B1WC gives Au1 P1 Sr2 in Fm-3m a calculated direct gap Eg,dir of 1.444 eV.
HISS predicts that germanium disulphide in I-42d (under biaxial strain of +3% in the (001) plane) has a calculated direct gap Eg,dir of 4.603 eV, a strain energy of 2.788 meV/atom and a mean biaxial stress (tension positive) of 0.623 GPa.
HISS+SOC gives Ca2SnTe3 in Immm (+2% uniaxial strain along [010], other dimensions held) a calculated direct gap Eg,dir of 1.698 eV.
r2SCANh gives Mg1 O6 Pt2 Zn1 in R3 a calculated direct gap Eg,dir of 2.230 eV.
evGW@r2SCAN gives Ga1 N2 Sc1 in P-3m1 (using the ScAlN₂ cell parameters) a calculated direct gap Eg,dir of 2.208 eV.
hybrid DFT (HSE06) predicts that CuCNS in P63mc (+1.8% shear strain between [0001] and [1-100]) has a calculated direct gap Eg,dir of 3.612 eV. In experiments on CuCNS (rhombohedral beta-CuCNS, R3m), the smallest direct gap is 3.84 eV (film, UV-vis absorption).
hybrid DFT (HSE06) predicts that F1 Na3 Te1 in Pm-3m has a calculated direct gap Eg,dir of 3.405 eV.
hybrid DFT (HSE06) predicts that Heusler TiRu₂Sn has a calculated direct gap Eg,dir of 0.718 eV.
mTASK gives Bi3 O4 Se2 Y1 in Amm2 (under biaxial strain of -1% in the (001) plane) a calculated direct gap Eg,dir of 2.970 eV.
hybrid DFT (HSE06) gives N2 S1 Ti2 in I4/mmm (using the Hf₂N₂S cell parameters) a calculated direct gap Eg,dir of 0.990 eV.
vdW-DF2 gives calcium trisulfide in Aea2 a calculated direct gap Eg,dir of 0.849 eV.
hybrid DFT (HSE06) predicts that S2 Sc2 Se1 in Immm (under uniaxial strain of +1% in the [001] direction) has a calculated direct gap Eg,dir of 2.630 eV.
GLLB-SC predicts that Ga3 N1 P2 in I-4m2 (under uniaxial strain of -2% in the [001] direction) has a calculated direct gap Eg,dir of 1.096 eV.
hybrid DFT (HSE06) gives MgZnSSe in Pmm2 a calculated direct gap Eg,dir of 3.160 eV.
PBE0 gives Al2 Ga1 In1 N4 in C2/m (under an applied pressure of 12 GPa) a calculated direct gap Eg,dir of 4.681 eV.
HISS gives hexagonal antiperovskite Ba₃NBi (using the Ba₃NSb cell parameters) a calculated direct gap Eg,dir of 1.679 eV.